Computed values

formula; symmetry; case; method; remark; result; experiment
Cd₂PbSeTe₂; #156; -; LDA; doubtful: the gap is so narrow that the bands may be inverted; electron effective mass m* 0.15 m_0; -
IrFe₂B₃; #155; -; HSE06; without LO-TO splitting; maximum zone-center phonon frequency (no LO-TO splitting) 685 1/cm; -
NiCo₄RuAl₄; #123; -; PBEsol; -; "average DOS within approximately ±0.2 eV of the Fermi level 0.752 states/eV per atom; spin polarization near the Fermi level -37.45 %; max. atomic spin moment m_s 0.938 μB"; -
TlKS; Pnma; -; PBEsol; -; electron effective mass m* 0.57 m_0; -
GaZnCu₂Te₄; #82; -; SevenNet-l3i5 (machine-learned potential); -; formation energy from the elements -0.3 eV atom⁻¹; -
Ni₅Nb₃Ti₂; #123; -; PBEsol; without LO-TO splitting; maximum zone-center phonon frequency (no LO-TO splitting) 266 1/cm; -
AgTePSe; #160; -; PBEsol+D3(BJ); doubtful: it includes the strain energy of another functional's geometry; formation energy from the elements 0.2 eV atom⁻¹; -
D1a Ni₄Mo; -; +1% biaxial strain in the (110) plane; r²SCAN; -; volume 11 Å3/atom; unstrained Ni4Mo (I4/m): volume 11.66 Å³/atom (diffraction)